Computed values

Within LAK, WGeSi$_2$O$_8$ in C2/m is found to have a calculated electronic band gap of 0.23 eV.
Within GW (G0W0@PBE), ordered Mg$_{0.5}$Zn$_{0.5}$O in R$\bar{3}$m ([0001] axis strained uniaxially by +1.2%) is found to have a calculated electronic band gap of 4.10 eV. Experimentally, Mg0.5Zn0.5O (alloy) has a band gap of 4.5 eV (film, metastable solid solution).
rosiaite-type PbSb$_2$O$_6$ was studied in rev-vdW-DF2, where its calculated electronic band gap equals 1.52 eV. In experiments on PbSb2O6 (P-31m), the band gap is 3.54 eV (powder, UV-vis diffuse reflectance).
CdAl$_2$HfO$_6$ in P$\bar{3}$m1 ((0001) plane strained biaxially by -1.5%) was studied in HSE06@PBE, where its calculated electronic band gap equals 3.41 eV.
Cd8S7Se in P3m1 was studied in HSE06@PBE, where its calculated electronic band gap equals 1.63 eV.
Within GW (G0W0@PBE), ScGaO$_3$ in R32 is found to have a calculated electronic band gap of 5.32 eV.
anatase-type SnO$_2$ was studied in PBE0, where its calculated electronic band gap equals 4.25 eV. In the lab, SnO2 (rutile, P42/mnm) shows a band gap of 3.5 eV.
Within HSE06@PBE, Ga$_2$AlAs$_3$ in P3m1 ((0001) plane strained biaxially by +1.2%) is found to have a calculated electronic band gap of 1.25 eV.
Fe$_3$Co$_7$ in Amm2 ((001) plane strained biaxially by +2%) was studied in DFT-PBEsol, where its calculated electronic band gap equals 0.00 eV.
ordered W$_{0.5}$Mo$_{0.5}$Te$_2$ in P$\bar{6}$m2 was studied in PBE0@PBE, where its calculated electronic band gap equals 1.78 eV.
Within hybrid DFT (HSE06), GaPO$_4$ in P3$_1$21 (at 15 GPa) is found to have a calculated electronic band gap of 6.96 eV. Experiment gives GaPO4 (trigonal α) a band gap of 6.9 eV (ultrathin 2D film, about 1.1 nm (one unit cell) thick, EELS).
ordered Hg$_{0.5}$Cd$_{0.5}$Se$_{0.5}$Te$_{0.5}$ in Pmm2 (using the HgZnSeTe cell parameters) was studied in mBJ, where its calculated electronic band gap equals 0.74 eV.
Within hybrid DFT (HSE06), ordered Sn$_{0.5}$Ge$_{0.5}$Se in Pmn2$_1$ is found to have a calculated electronic band gap of 1.01 eV.
Within HSE06@PBE, In$_6$P$_5$As in C222 (-2.4% biaxial strain in (001), no Poisson relaxation) is found to have a calculated electronic band gap of 1.12 eV.
ordered NbW$_{0.5}$Mo$_{0.5}$Se$_4$ in Pmm2 was studied in DFT-PBE, where its calculated electronic band gap equals 0.00 eV.
Within LAK, Sc$_2$AlN$_3$ in Immm is found to have a calculated electronic band gap of 1.16 eV.